{"compound": "rhombohedral Nb2Ru3Sn2", "space_group": "R3m", "method": "GGA-PBEsol", "remark": "without LO-TO splitting", "highest-frequency Γ mode without LO–TO splitting [cm-1]": 238}
{"compound": "CH5NO2", "space_group": "Pc", "system": "at 2 GPa", "method": "HSE06+D3", "calculated electronic band gap [eV]": 6.28}
{"compound": "rhombohedral ordered Mg0.8Hg0.2Te", "space_group": "R-3m", "system": "pressure: 1 GPa", "method": "GGA-PBEsol", "atomic volume [Å³ per atom]": 25.7}
{"compound": "AlNbO4", "space_group": "P2/c", "method": "r²SCAN", "atomic volume [Å³ per atom]": 10.0}
{"compound": "hexagonal CsHgNO3Cl2", "space_group": "P63/mmc", "system": "(10-10)-plane biaxial strain: +1%, cell clamped out of plane", "method": "r²SCAN", "E_strain [meV atom⁻¹]": 0.056, "average in-plane stress (tensile positive) [GPa]": 0.320}
{"compound": "tetragonal Sr2CrTaO6", "space_group": "I4/m", "method": "r²SCAN", "remark": "not the ground state", "largest atomic spin magnetic moment [μ_B]": 2.773, "median energy of optical excitations [eV]": 7.470}
{"compound": "orthorhombic LiCuZnHfS4", "space_group": "P222", "system": "-1% [010] uniaxial strain", "method": "TPSS", "calculated electronic band gap [eV]": 1.36}
{"compound": "CaPbSn2Te4", "space_group": "Imma", "system": "Imma order with 62% unlike pairs", "method": "HSE03", "remark": "doubtful: it includes the strain energy of another functional's geometry", "ΔE vs. P2/m order [meV atom⁻¹]": 1.996}
{"compound": "tetragonal Ni2AgPb", "space_group": "P4/mmm", "method": "MACE-MPA-0 (machine-learned potential)", "polycrystalline transverse sound velocity [km s⁻¹]": 1.685, "Debye temperature from elastic constants [K]": 225.2}
{"compound": "cubic CoW", "space_group": "Pm-3m", "method": "LDA", "remark": "not the ground state", "total magnetic moment per atom [Bohr magnetons per atom]": 0.00}
{"compound": "monoclinic Cu4PbGeS4Se2", "space_group": "Cm", "method": "r²SCAN", "DOS within ~0.4 eV of EF [states/eV per atom]": 0.317}
{"compound": "orthorhombic Sr2Cu2O5", "space_group": "Pbam", "system": "-2.4% [100] uniaxial strain", "method": "HSEsol", "atomic volume [Å³ per atom]": 11.8}
{"compound": "trigonal Pt3SSe5", "space_group": "P31m", "system": "+1.5% [11-20] uniaxial strain", "method": "vdW-DF3-opt1", "atomic volume [Å³ per atom]": 19.9}
{"compound": "hcp Fe", "space_group": "P63/mmc", "system": "+3% uniaxial strain along [1-100]", "method": "PET-OMat-S (machine-learned potential)", "atomic volume [Å³ per atom]": 10.4, "observed": "unstrained Fe (Im-3m): volume 11.78 Å³/atom (diffraction)"}
{"compound": "tetragonal Ti4Mo5Al", "space_group": "P4/mmm", "method": "PET-OMat-S (machine-learned potential)", "G_VRH [GPa]": 26.95, "isotropic Young's modulus in the Voigt–Reuss–Hill (VRH) scheme [GPa]": 76.65, "elastic stiffness constant C11 [GPa]": 197.1, "elastic stiffness constant C12 [GPa]": 128.3, "elastic stiffness constant C13 [GPa]": 149.1, "elastic stiffness constant C33 [GPa]": 247.1}
{"compound": "C16H8N2", "space_group": "P-1", "system": "at 1 GPa", "method": "DD-r2SCANH", "calculated minimum direct energy gap [eV]": 2.846}
{"compound": "Ca2Cu3PdGe2P2", "space_group": "C2", "system": "+2.4% biaxial strain in the (001) plane", "method": "GGA-PBEsol", "atomic volume [Å³ per atom]": 16.7}
{"compound": "FeCo3Ni3", "space_group": "R3m", "method": "MS-B86bl", "total magnetic moment per atom [Bohr magnetons per atom]": 1.41}
{"compound": "CuAg3Hg2Si2S8", "space_group": "P1", "system": "at 1 GPa", "method": "BEEF-vdW", "calculated minimum direct energy gap [eV]": 0.659}
{"compound": "rhombohedral Pb4N2BrI", "space_group": "R-3m", "method": "GGA-PBEsol", "atomic volume [Å³ per atom]": 23.9}
{"compound": "monoclinic C4H8N2OS", "space_group": "P21/c", "system": "pressure: 4 GPa", "method": "r2SCAN+D3(BJ)", "lattice parameter a [Å]": 3.667, "cell length b [Å]": 15.26, "lattice parameter c [Å]": 9.236, "density ρ [g/cc]": 1.752, "average nearest-neighbor distance ⟨dNN⟩ [Å]": 1.135, "distance from hydrogen to the closest atom in its first coordination shell [Å]": 1.009, "observed": "C4H8N2OS (P21/c): a = 5.079, b = 14.342 Å (single crystal, 298 K, single-crystal X-ray diffraction, on the paper's own axes)"}
{"compound": "rhombohedral Rb2KIn3Sb2", "space_group": "R-3m", "method": "r²SCAN", "density ρ [g/cc]": 4.692, "average nearest-neighbor distance ⟨dNN⟩ [Å]": 3.338, "lattice parameter a [Å]": 6.149, "lattice parameter c [Å]": 25.87, "average distance from the In site to its 2 nearest neighbors [Å]": 3.075}
{"compound": "orthorhombic ordered Ta0.75Nb0.25C", "space_group": "Fmm2", "method": "PET-OMat-S (machine-learned potential)", "atomic volume [Å³ per atom]": 11.6}
{"compound": "triclinic CaNbVO6", "space_group": "P-1", "system": "P-1 configuration, 67% heteroatomic pairs", "method": "GGA-PBEsol", "remark": "doubtful: it relaxed to a cell whose proportions differ from the given one's by over 8%", "median energy of optical excitations [eV]": 6.515, "ΔE vs. Cm order [meV atom⁻¹]": -4.701}
{"compound": "monoclinic Ti4PtS10", "space_group": "C2/m", "system": "(001) in-plane biaxial strain of +1%", "method": "rev-vdW-DF2", "E_strain [meV atom⁻¹]": 1.488, "average in-plane stress (tensile positive) [GPa]": 1.433}
{"compound": "orthorhombic PbGe3S4", "space_group": "Pmmm", "method": "r²SCAN", "DOS within ~0.2 eV of EF [states/eV per atom]": 0.011}
{"compound": "orthorhombic CoAg2CuSn2", "space_group": "Immm", "method": "GGA-PBEsol", "remark": "not the ground state", "E_f [eV/atom]": 0.09}
{"compound": "A15 V3Sn", "system": "(111) in-plane biaxial strain of -1%", "method": "r²SCAN", "atomic volume [Å³ per atom]": 15.0, "observed": "unstrained V3Sn (Pm-3n): volume 14.99 Å³/atom (diffraction)"}
{"compound": "monoclinic Cu2ZnSnSe3Te", "space_group": "Cm", "method": "SevenNet-l3i5 (machine-learned potential)", "E_f [eV/atom]": -0.35}
{"compound": "orthorhombic AgSn4", "space_group": "Ccce", "method": "HSE06", "E_f [eV/atom]": 0.12}
{"compound": "tetragonal TiNbCu4Al2", "space_group": "P4/mmm", "system": "(001) in-plane biaxial strain of -1%", "method": "r²SCAN", "DOS within ~0.4 eV of EF [states/eV per atom]": 0.486, "spin polarization near the Fermi level [%]": 2.95, "largest atomic spin magnetic moment [μ_B]": 0.732, "average in-plane stress (tensile positive) [GPa]": -1.695}
{"compound": "tetragonal Ti2Co2Cu2PbAl", "space_group": "P-4m2", "method": "SevenNet-l3i5 (machine-learned potential)", "remark": "without LO-TO splitting", "highest-frequency Γ mode without LO–TO splitting [cm-1]": 311}